DFT results

Au2AlGaS4 (I-4); hybrid DFT (HSE06); calculated smallest direct gap: 1.504 eV; hole mass (harmonic mean over directions): 0.560 m_e
SnGeTiO<sub>6</sub> (P312); evGW0@r2SCAN; calculated smallest direct gap: 4.659 eV
Ge<sub>3</sub>S<sub>5</sub>Se (Cm); DFT (LDA) (remark: doubtful: the gap is so narrow that the bands may be crossed or inverted); calculated smallest direct gap: 0.179 eV
AlN (R3m); DSH; calculated smallest direct gap: 6.474 eV; vs measured: AlN (F-43m): smallest direct gap = 5.93 eV (film, spectroscopic ellipsometry)
TaNbAs4 (Cm); HISS+SOC (remark: doubtful: the gap is so narrow that the bands may be crossed or inverted); calculated smallest direct gap: 0.379 eV
GaPO4 (Cmcm), on the lattice of GaVO4; hybrid DFT (HSE06); calculated smallest direct gap: 4.314 eV; vs measured: unstrained GaPO4 (P3121): band gap = 7.1 eV
Ca<sub>2</sub>CuO<sub>2</sub>Br (R-3m); WC; calculated smallest direct gap: 2.761 eV
Sr<sub>4</sub>Sb<sub>2</sub>O (I4mm); hybrid DFT (HSE06); calculated smallest direct gap: 1.665 eV
ZnHgC<sub>4</sub>N<sub>4</sub>Se<sub>3</sub>S (P1); DFT-PBEsol; calculated smallest direct gap: 2.739 eV
HfS<sub>3</sub> (P2<sub>1</sub>/m); SOGGA11-X; calculated smallest direct gap: 3.733 eV; vs measured: HfS3 (monoclinic ZrSe3-type, P21/m): smallest direct gap = 2.3 eV (nanostructure, UV-vis-NIR absorption)
HfPbO<sub>4</sub> (Cmmm), on the lattice of HfSnO4; DFT (r2SCAN); calculated smallest direct gap: 2.091 eV
SiS (Cmc21); hybrid DFT (HSE06); calculated smallest direct gap: 0.947 eV
cubic pyrochlore Ca<sub>2</sub>Ta<sub>2</sub>O<sub>7</sub>; r2SCANh; calculated smallest direct gap: 3.565 eV
Cu<sub>2</sub>InScO<sub>4</sub> (C2/m), on the lattice of Cu2InAlO4; EV93; calculated smallest direct gap: 1.829 eV
Cd<sub>2</sub>Zn<sub>3</sub>O<sub>5</sub> (Cm); r2SCAN0; calculated smallest direct gap: 2.595 eV; vs measured: Cd0.4Zn0.6O (alloy, wurtzite, P63mc): optical gap = 2.95 eV (direct, electrodeposited polycrystalline film, optical transmission)
HfSnO<sub>4</sub> (I-4m2), +1.6% biaxial strain in the (110) plane, other dimensions held; DFT (r2SCAN); calculated smallest direct gap: 3.800 eV
RbInS2 (I-4m2); WC; calculated smallest direct gap: 1.521 eV
RbHgScF<sub>6</sub> (P312), -1.2% uniaxial strain along [11-20]; hybrid DFT (HSE06); calculated smallest direct gap: 5.417 eV
Ge3Se4O2 (P1), -1.2% biaxial strain in the (010) plane; GW (G0W0@r2SCAN); calculated smallest direct gap: 2.849 eV
NaSr<sub>2</sub>InI<sub>2</sub>Br<sub>4</sub> (P1), at 2 GPa; DD-r2SCANH; calculated smallest direct gap: 4.951 eV
LiCuSc2S4 (I-42m), on the lattice of LiCuSc2Se4; optB88-vdW; calculated smallest direct gap: 1.516 eV
Y<sub>2</sub>ZrO<sub>5</sub> (Cmcm); DFT-PBEsol; calculated smallest direct gap: 2.002 eV
KNaCdS2 (P2/c); hybrid DFT (HSE06); calculated smallest direct gap: 2.717 eV
wurtzite InSb, +1.5% shear strain between [0001] and [1-100]; hybrid DFT (HSE06) (remark: doubtful: the gap is so narrow that the bands may be crossed or inverted); calculated smallest direct gap: 0.121 eV; vs measured: unstrained InSb (cubic, F-43m): band gap = 0.18 eV (300 K)
BaSrTe<sub>2</sub> (R-3m); DFT-PBEsol; calculated smallest direct gap: 2.003 eV
Zn<sub>2</sub>STe (P3m1), +3% uniaxial strain along [0001]; sX-LDA; calculated smallest direct gap: 0.778 eV
Y<sub>2</sub>AlInO<sub>6</sub> (Cm), -2% biaxial strain in the (100) plane; hybrid DFT (HSE06); calculated smallest direct gap: 4.546 eV; energy relative to the unstrained cell: 9.365 meV/atom; mean in-plane stress, positive in tension: -6.009 GPa
Al<sub>2</sub>PAs (P-4m2), -2.4% uniaxial strain along [001]; hybrid DFT (HSE06); calculated smallest direct gap: 1.966 eV
RbKCa<sub>2</sub>P<sub>2</sub> (P4mm); hybrid DFT (HSE06); calculated smallest direct gap: 2.546 eV; hole mass (harmonic mean over directions): 1.123 m_e
PtS<sub>2</sub>Cl<sub>2</sub> (C2/m), +1.6% uniaxial strain along [010]; HSE06+D3; calculated smallest direct gap: 1.301 eV; energy relative to the unstrained cell: 1.784 meV/atom; uniaxial stress, positive in tension: 1.767 GPa
AgHg2AlS4 (I-42m); SOGGA11-X; calculated smallest direct gap: 3.372 eV
CoAg<sub>3</sub>C<sub>6</sub>P<sub>6</sub> (P-31m); hybrid DFT (HSE06); calculated smallest direct gap: 2.539 eV